First-principles data

Within DFT-LDA, CoCu in P6_3/mmc is found to have a net magnetization of 0.77 Bohr magnetons per atom. Within DFT (PBEsol), CaSrTi2O6 in Fm-3m is found to have a theoretical E_g (direct) of 1.835 eV. Within DFT (PBEsol), WC-type niobium(III) nitride (external pressure of 5 GPa) is found to have a theoretical E_g of 0.00 eV. Experiment gives NbN (phase not stated) at ambient pressure a band gap of 0 eV (a metal, no gap). A sheet of NbSe2 was studied in DFT (r2SCAN) (remark: without LO-TO splitting), where its maximum zone-center phonon frequency (no LO-TO splitting) equals 295 1/cm. Within rev-vdW-DF2, Sn2Si4C5Ge in P3m1 (-1% biaxial strain in the (0001) plane) is found to have a N(E) within ~0.4 eV of E_F of 0.159 states/eV per atom, a strain-induced change in total energy of 3.470 meV/atom and an average in-plane normal stress (+ tensile, − compressive) of -3.963 GPa. Sn2PbSi in R3m was studied in DFT (PBEsol), where its N(E) within ~0.2 eV of E_F equals 0.160 states/eV per atom and its mean Fermi speed equals 6.129 10⁵ m/s. NiFe in Pmmn ((001) biaxial strain, ε = +2%) was studied in DFT (r2SCAN), where its N(E) within ~0.2 eV of E_F equals 0.785 states/eV per atom, its mean Fermi speed equals 3.236 10⁵ m/s, its DOS spin polarization near E_F equals -65.52 % and its maximum site-projected spin moment equals 2.874 μ_B. Experimentally, unstrained Fe0.5Ni0.5 (alloy, Fm-3m) has an ordered moment of 2.54 μB (single crystal, for Fe, 300 K, disordered, neutron scattering). Ta2NbRu3 in P4/mmm was studied in MACE-MPA-0 (machine-learned potential), where its C44 equals 40.41 GPa, its ν_H equals 0.373, its polycrystalline longitudinal sound velocity equals 4.654 km s⁻¹, its polycrystalline transverse sound velocity equals 2.094 km s⁻¹ and its θ_D from elastic constants equals 278.1 K. Mn2PCl in P3m1 was studied in PET-OMat-S (machine-learned potential) (remark: not the ground state; doubtful: it relaxed to a cell whose proportions differ from the given one's by over 8%), where its lowest q = 0 optical phonon frequency ν_opt (minus sign if imaginary) equals 67.64 1/cm. LaIrIn5 in P4/mmm (-0.8% biaxial strain in the (001) plane) was studied in DFT (PBEsol), where its ε_zz (z normal to the (001) plane) equals 0.665 %. Within RPBE, B2 LaHg is found to have a V/N of 30.6 Å³/atom. Experimentally, it has a volume of 28.85 Å³/atom (diffraction). Within r2SCAN+rVV10, InCuF2Cl2 in P4mm (on the lattice of LuCuF2Cl2) is found to have a N(E) within ~0.2 eV of E_F of 0.218 states/eV per atom.